- 15R-ZnS [R3m], -3.6% uniaxial strain along [11-20], other dimensions held: PBE mean electron effective mass 0.17 electron masses [observed: unstrained ZnS (phase not stated): electron mass 0.28 m_e (300 K)]
- FeCo7 [#25]: MACE-MPA-0 (machine-learned potential) volume 11.0 Å³ per atom
- Ag2AuAl [#156], P = 2.5 GPa: rev-vdW-DF2 density of states within about 0.2 eV of the Fermi level 0.193 states/eV per atom
- Hf2ZrNbN4 [#10], (001) biaxial strain, ε = +2.4%: SevenNet-0 (machine-learned potential) energy relative to the unstrained cell 10.44 meV/atom, mean in-plane stress, positive in tension 5.821 GPa
- cubic BaZrO3 [Pm-3m], +1.2% biaxial strain in the (110) plane: PET-MAD-S 1.6+D3(BJ) (machine-learned potential) lowest optical phonon at the zone centre (negative if imaginary) 96.31 cm⁻¹
- In2Al3P5 [Imm2], +2% biaxial strain in the (100) plane: PBEsol lattice constant a 3.927 Å, lattice constant b 20.32 Å, lattice constant c 5.733 Å, density 3.379 g/cm³, mean distance to the nearest neighbour 2.422 Å, shortest distance from P to its first shell of neighbours 2.387 Å
- NaSr2CBr [#99], +1.5% axial strain in the [100] direction: LDA density of states within about 0.2 eV of the Fermi level 0.339 states/eV per atom
- Ga6PAs5 [#156], (10-10) biaxial strain, ε = +2.4%: PBEsol volume 23.0 Å³ per atom
- Tl2BiAsSnS6 [#143]: MACE-MPA-0 (machine-learned potential) volume 27.9 Å³ per atom
- Ag4NCl [#187]: vdW-DF (remark: doubtful: it includes the strain energy of another functional's geometry) formation energy 0.56 eV per atom
- lead metastannate [#38]: HSE06@PBE computed smallest direct gap 3.438 eV [observed: PbSnO3 (Fd-3m): band gap 2.8 eV (powder, UV-vis diffuse reflectance)]
- CdHgBe2Te4 [#156]: LAK hole mass (harmonic mean over directions) 0.293 m_e